DFT results

compound & symmetry & case & theory & remark & result & expt. \\
\hline
trigonal Y$_{3}$ScC$_{2}$Se$_{2}$ & P3m1, #156 & (11$\bar{2}$0) facet, 9.1 Å slab & GGA-PBEsol & - & surface energy σ 1.44 J/m2 & - \\
wolframite-type MgMoO4 & P2/c & Re substituting for Mg, 1 in 4 & TASK & doubtful: the moment doesn't fit the electron count, so bands are partly filled on this k-mesh & calculated largest energy gap near the Fermi level 1.446 eV; calculated energy separation between the highest filled and lowest empty states 0.000 eV & MgMoO4 (C2/m): optical gap = 4.97 eV (the energy at which the edge's Urbach tails converge, from 100 to 500 K, by optical absorption, on a single crystal) \\